According to LDA, cubic Ta$_{4}$InTe$_{4}$Se$_{4}$ (#216) (remark: doubtful: it includes the strain energy of another functional's geometry) has an energy of formation of -0.48 eV/atom.

According to LDA, cubic Au$_{2}$Pb (#227) (+3.6% biaxial strain in the (110) plane, other dimensions held) has an energy relative to the unstrained cell of 38.28 meV/atom and a mean in-plane stress, positive in tension of 7.460 GPa.

At the HSE06@PBE level, rhombohedral ordered Na$_{0.5}$Li$_{0.5}$TaO$_{3}$ (#155) (+4.5% uniaxial strain along [1-100], other dimensions held) shows a computed band gap of 4.55 eV.

At the PBEsol level, cubic Cu$_{6}$FeGeS$_{8}$ (#216) (at 10 GPa) shows a lattice constant a of 10.04 Å, a density of 5.030 g/cm³, a mean distance to the nearest neighbour of 2.154 Å, a shortest distance from S to its first shell of neighbours of 2.085 Å, a longest distance from S to its first shell of neighbours of 2.205 Å and a change in volume of -9.017 %.

When AlAs (F-43m) is measured, the shear modulus is 42.4 GPa, the Young's modulus is 116 GPa and the Poisson's ratio is 0.27. According to PET-MAD-S 1.6 (machine-learned potential), rock-salt aluminium arsenide (#225) has a shear modulus (Hill average) of 50.53 GPa, a Young's modulus (Hill average) of 127.0 GPa, an elastic constant C11 of 173.0 GPa, an elastic constant C12 of 43.81 GPa, an elastic constant C44 of 42.84 GPa and a Poisson's ratio (Hill average) of 0.256.

At the r²SCAN level, a 2D sheet of ordered GeS$_{0.5}$Se$_{0.5}$ (-1.2% biaxial strain in its plane) shows an electron affinity of 3.19 eV.

When SiC (3C, F-43m) is measured, the smallest direct gap is 5.8 eV (X5v-X1c critical point transition, assigned with band calculation, reflectivity). According to PBE+D3(BJ), 21R-carborundum has a computed smallest direct gap of 2.941 eV.

At the MACE-MPA-0 (machine-learned potential) level, monoclinic ordered Mg$_{0.5}$Cd$_{0.25}$Zn$_{0.25}$O (#12) shows a bulk modulus of 143 GPa.

According to LDA, trigonal TiMoS$_{3}$Se (#156) (on the lattice of WMoS3Se) has a density of states within about 0.2 eV of the Fermi level of 0.250 states/eV per atom.

When unstrained Te (P3221) is measured, the highest zone-centre phonon is 142 cm⁻¹ (Raman). At the PBE level, trigonal tellurium (#152) (-0.5% biaxial strain in the (0001) plane) (remark: without LO-TO splitting) shows a top optical phonon of 129 cm-1.

According to r²SCAN, W3MoO12 (I4mm) (-2.4% uniaxial strain along [110], other dimensions held) (remark: doubtful) has a mean electron mass of 0.27 m_e.

At the WC level, monoclinic copper(I) tetrathiophosphate (Cu$_{3}$PS$_{4}$) (#7) shows a density of states within about 0.4 eV of the Fermi level of 0.469 states/eV per atom.

In the lab, unstrained InN (P63mc) shows a volume of 15.39 Å³/atom (diffraction). According to SevenNet-0 (machine-learned potential), rock-salt indium mononitride (#225) (+1.5% biaxial strain in the (001) plane) has a volume of 13.3 Å³/atom.

According to PBEsol, monoclinic CoPtAl$_{2}$ (#10) has a shortest distance from Al to its first shell of neighbours of 2.482 Å and a longest distance from Al to its first shell of neighbours of 3.047 Å.

According to PW91, a 2D sheet of cobaltous chloride (CoCl$_{2}$) (-0.75% uniaxial strain along a shortest lattice vector) has a net moment of 1.00 μB/atom.

According to PBE, CoNiAl5 (Cm) (remark: doubtful: it includes the strain energy of another functional's geometry) has an energy of formation of -0.21 eV/atom.

At the LAK level, tetragonal WVCN (#119) shows a net moment of 0.26 μB/atom.

At the rigid-ion Morse (force field) level, orthorhombic ordered Ba$_{0.8}$Ca$_{0.2}$ZrO$_{3}$ (#65) (-1% uniaxial strain along [001]) shows an energy relative to the unstrained cell of 1.712 meV/atom and a uniaxial stress, positive in tension of -3.810 GPa.

At the r²SCAN level, ZrN (P63/mmc) (-1.5% biaxial strain in the (11-20) plane, other dimensions held) shows a density of states within about 0.2 eV of the Fermi level of 0.248 states/eV per atom, an energy relative to the unstrained cell of 11.67 meV/atom and a mean in-plane stress, positive in tension of -10.39 GPa.

According to PBEsol, MgHgZnTe3 (Cm) (on the lattice of CdHgZnTe3) has a hole mass (harmonic mean over directions) of 0.169 m_e.

When Dy2O2Te (I4/mmm) is measured, a = 3.923, c = 12.403 Å (diffraction). At the PBE level, tetragonal dysprosium oxide telluride (Dy$_{2}$O$_{2}$Te) (#139) shows a lattice constant a of 3.951 Å, a lattice constant c of 12.69 Å, a density of 8.122 g/cm³, a mean distance to the nearest neighbour of 2.502 Å, a shortest distance from O to its first shell of neighbours of 2.256 Å and a longest distance from O to its first shell of neighbours of 2.256 Å.

According to PBE, Ba2FeNbO6 (P4/mmm) (P4/mmm order with 67% unlike pairs) has a net moment of 0.44 μB/atom.

According to PBEsol, orthorhombic MnCoNi$_{2}$ (#47) has a longest distance from Ni to its first shell of neighbours of 2.525 Å.

At the r²SCAN level, trigonal Mo$_{3}$NbS$_{5}$Se$_{3}$ (#156) (remark: doubtful: it includes the strain energy of another functional's geometry) shows an energy of formation of -0.93 eV/atom.

According to SCAN, orthorhombic W$_{3}$GeSi$_{5}$ (#42) (at 10 GPa) has a computed band gap of 0.00 eV.

Experiment gives NbN (hexagonal epsilon-NbN, P63/mmc) a bulk modulus of 373.3 GPa (ceramic, 300 K, ultrasonic interferometry). According to PBEsol, zinc-blende niobium(III) nitride has a bulk modulus of 245 GPa.

According to revPBE, monoclinic Y$_{2}$Sc$_{2}$GaN$_{5}$ (#8) (remark: doubtful: it includes the strain energy of another functional's geometry) has an energy of formation of -1.44 eV/atom.

According to optB88-vdW, trigonal PtMoSe$_{4}$ (#164) has a volume of 22.3 Å³/atom.

At the HSE03 level, a sheet of PbMnCl2I2 (+1.2% biaxial strain in its plane) shows a net moment of 0.83 μB/atom.

At the LDA level, orthorhombic KScTi$_{2}$O$_{6}$ (#38) shows a computed band gap of 2.41 eV.

According to PBE, orthorhombic BaAl$_{2}$HfO$_{6}$ (#44) (on the lattice of SrAl2HfO6) has a mean distance to the nearest neighbour of 1.975 Å and a mean distance from the Ba site to its 5 nearest neighbours of 2.549 Å.

At the CHGNet 0.3.0 (machine-learned potential) level, cubic Cs$_{2}$LiInF$_{6}$ (#225) shows a volume of 17.4 Å³/atom.